When Ga5 P4 Sb1 (I$\bar{4}$m2) (in the unit cell of Ga$_5$As$_4$Sb) is calculated with TASK, the calculated E$_{gap}$ is 1.25 eV.
We ran DD-r2SCANH on CsRbMg2Sb2 (P4mm) and found that its calculated E$_{gap}$ is 1.87 eV.
We ran DFT-LDA on As1 Br1 Ca1 Mg1 (P4/nmm) and found that its calculated E$_{gap}$ is 1.20 eV.
When Ag2 Mg1 Se4 Sn1 (I$\bar{4}$2m) is calculated with DFT (PBEsol), the calculated E$_{gap}$ is 0.00 eV.
When LiAgSc2Te4 (I-4) is calculated with hybrid DFT (HSE06), the calculated E$_{gap}$ is 2.34 eV.
When Ag6 Ba1 Mg4 Sr1 (P6/mmm) ((10$\bar{1}$0) plane strained biaxially by +3%) is calculated with rVV10, the calculated E$_{gap}$ is 0.00 eV.
When Al3 Ni2 Y1 (P6/mmm) (in the unit cell of YPd$_2$Al$_3$) is calculated with DFT (PBEsol), the calculated E$_{gap}$ is 0.00 eV.
Experimentally, Ga3 In1 N4 (alloy, P63mc) has a band gap of 2.55 eV (film, 105 nm, 295 K, optical transmission). We ran GW (G₀W₀@r2SCAN) on Ga3 In1 N4 (Pm) and found that its calculated E$_{gap}$ is 2.20 eV.
When Sc2 Zn2 Zr1 (I4/mmm) (in the unit cell of Mg$_2$Sc$_2$Zr) is calculated with TM, the calculated E$_{gap}$ is 0.00 eV.
When Ag2 Cl6 Na1 Sc1 (R3) is calculated with RS-DDH, the calculated E$_{gap}$ is 5.49 eV.
When Mo2 Rh1 (I4/mmm) is calculated with hybrid DFT (HSE06), the calculated E$_{gap}$ is 0.00 eV.
We ran TASK on Al2 O8 P1 Sb1 (Cmmm) and found that its calculated E$_{gap}$ is 3.48 eV.
In the lab, SrCuSeF (P4/nmm) shows an optical gap of 2.8 eV (at an unstated temperature, by optical transmission, on a film). When SrCuSeF (P4/nmm) (+1% uniaxial strain along [110]) is calculated with HISS, the calculated E$_{gap}$ is 2.94 eV.
We ran HISS on tau-manganese aluminum (ε_[100] = -0.5%, uniaxial) and found that its calculated E$_{gap}$ is 0.00 eV.
We ran M05-2X on Ga1 S2 Sb3 Se2 Te2 (Cm) and found that its calculated E$_{gap}$ is 3.01 eV.
We ran DFT (PBEsol) on Ta2CrTiMn2 (C2/m) (on the lattice of Ta2CrMn2Co) and found that its calculated E$_{gap}$ is 0.00 eV.
We ran WC on Ba2GeO4 (I4/mmm) (on the lattice of Ba2SnO4) and found that its calculated E$_{gap}$ is 1.96 eV.
We ran MGGAC on Ga6 S1 Se5 (P3m1) (ε_[1$\bar{1}$00] = +0.8%, uniaxial) and found that its calculated E$_{gap}$ is 1.92 eV.
When Al1 Cu2 Pt1 (I$\bar{4}$m2) is calculated with AM05, the calculated E$_{gap}$ is 0.00 eV.
When Al2B4As3PSb2 (Cm) is calculated with hybrid DFT (HSE06), the calculated E$_{gap}$ is 1.13 eV.
We ran DFT-LDA on C1 Ga1 Sc3 (P6$_3$/mmc) (in the unit cell of Sc$_3$GaO) and found that its calculated E$_{gap}$ is 0.00 eV.
We ran DFT-LDA on Al1 Mn1 Sn1 (I4mm) and found that its calculated E$_{gap}$ is 0.23 eV.
We ran PBEsol+U on Cs1 Cu1 Te1 (P6$_3$/mmc) and found that its calculated E$_{gap}$ is 0.87 eV.
We ran hybrid DFT (HSE06) on B2 O5 Sr1 Zn1 (C2) and found that its calculated E$_{gap}$ is 5.54 eV.